calcium magnesium arsenide (CaMg<sub>2</sub>As<sub>2</sub>) (No. 164) was studied in GW (G0W0@PBE), where its calculated smallest direct gap equals 2.350 eV.
rock-salt titanium nitride (No. 225) (at p = 6 GPa) was studied in DFT-PBE, where its density of states within about 0.2 eV of the Fermi level equals 0.414 states/eV per atom and its mean Fermi velocity equals 7.145 10⁵ m/s.
hafnium tantalum carbide (HfTaC<sub>2</sub>) (No. 123) was studied in DFT-PBEsol, where its volume equals 11.5 Å³ per atom.
rutile tin dioxide (No. 136) (ε<sub>biax</sub> = +0.75% in the (001) plane) was studied in PET-MAD-S 1.6 (machine-learned potential), where its volume equals 12.2 Å³ per atom. Experimentally, unstrained SnO2 (P42/mnm) has a volume of 11.92 Å³/atom (diffraction).